Calculations on EuGe2-type BaSi2 (external pressure of 0.5 GPa) with HSE06 hybrid DFT yield a V/N of 25 Å³/atom. Measurements on BaSi2 (P-3m1) at ambient pressure find a volume of 25.20 Å³/atom (diffraction).